DFT results

HSE06@PBE run on AgHgAsS3 in Cc, -0.8% biaxial strain in the (010) plane finished: theoretical energy gap = 2.12 eV [observed: unstrained AgHgAsS3 (Cc): band gap = 1.9 eV (powder)]
WC run on Al3NP2 in P3m1, no. 156, using the Ga3NP2 cell parameters (remark: doubtful: the gap is so narrow that the bands may be crossed or inverted) finished: theoretical energy gap = 0.08 eV
WC run on Ni2InSb in Pmn21, +1.5% uniaxial strain along [010], other dimensions held finished: theoretical energy gap = 0.00 eV
HSE06@PBE run on MoTe2, ultrathin sheet finished: theoretical energy gap = 1.67 eV